crystal, space group, case, functional, remark, result, experiment
CaH2O2, -, "ultrathin sheet, -1.5% equibiaxial in-plane strain", DFT-r2SCAN, -, "E_strained − E_unstrained 2.699 meV/atom; average in-plane stress σ2D (+ tensile, − compressive) -1.041 N/m", -
Ga2CoMn3V2, "R3m, No. 160", -, DFT-PBEsol, -, "near-Fermi-level density of states (DOS, window half-width ≈ 0.2 eV) 0.489 states/eV per atom; spin polarisation in the vicinity of the Fermi level -76.03 %; maximum local spin moment 1.219 Bohr magnetons", -
Ti4CN3, Cmmm, +1.6% uniaxial strain along [001], DFT-PBE, -, "near-Fermi-level density of states (DOS, window half-width ≈ 0.2 eV) 0.385 states/eV per atom; E_strained − E_unstrained 3.387 meV/atom; uniaxial stress (tension positive) 7.070 GPa", -
TiPtNi2Si4, Pm, -, DFT-r2SCAN, -, mean bond length between the Ti site and its 16 nearest neighbours 3.036 Å, -
GeSi3, "R3m, No. 160", biaxially strained by -2.4% in the (0001) plane, MACE-MPA-0 (machine-learned potential), -, mean atomic volume 20 Å³ per atom, -
In2SeS, -, "ultrathin sheet, +1.5% equibiaxial in-plane strain", HSE06@PBE, -, computed bandgap 2.3 eV, -
PbSnO3, P4/mbm, -, HSE06@PBE, -, computed bandgap 2.4 eV, "PbSnO3 (Fd-3m): band gap = 2.8 eV (powder, UV-vis diffuse reflectance)"
zinc-blende SiGe, F-43m, -, HSE03, -, computed bandgap 1.0 eV, "Si0.5Ge0.5 (alloy, amorphous): optical gap = 1.43 eV (film, hydrogenated a-Si,Ge:H, about 50 at.% Ge, magnetron sputtered, Tauc plot)"
Zn2LiNa3S4, "Imm2, No. 44", [100] axis strained uniaxially by +2.4%, DFT-PBEsol, doubtful, harmonic mean of the directional hole effective masses 0.559 mₑ, -
KLaHfTiO6, F-43m, at 3 GPa, DFT-PBEsol, doubtful, harmonic mean of the directional hole effective masses 1.264 mₑ, -
Re2YSiC, "Cmcm, No. 63", +2.4% [010]/[001] shear strain, PET-OMat-S (machine-learned potential), -, E_strained − E_unstrained 1.928 meV/atom; shear stress 1.681 GPa, -
AsB3O6, "C2, No. 5", [001] axis strained uniaxially by +1%, DFT-r2SCAN, -, me* 1.28 mₑ, -
Al4CuRu, "I422, No. 97", -, PW91, -, "near-Fermi-level density of states (DOS, window half-width ≈ 0.2 eV) 0.512 states/eV per atom", -
trigonal Te, -, [1-100] axis strained uniaxially by -4.5%, PBE+D3(BJ), -, softest optical mode frequency at q = 0 (negative if unstable) 74.51 cm-1, -
wurtzite ZnTe, "P63mc, No. 186", -, DFT-PBE, -, density ρ 5.426 g/cm3; ⟨dNN⟩ 2.675 Å; unit-cell edge length a 4.360 Å; lattice constant c 7.176 Å; min. NN distance for Zn 2.675 Å, "a = 4.31, c = 7.09 Å (hexagonal high-temperature form, high-temperature form, above 430 C); ZnTe (F-43m): density = 5.51 g/cm³ (300 K)"
AlGa2InSb4, "Cm, No. 8", -, DFT-r2SCAN, doubtful: it includes the strain energy of another functional's geometry, E_form -0.2 eV per atom, -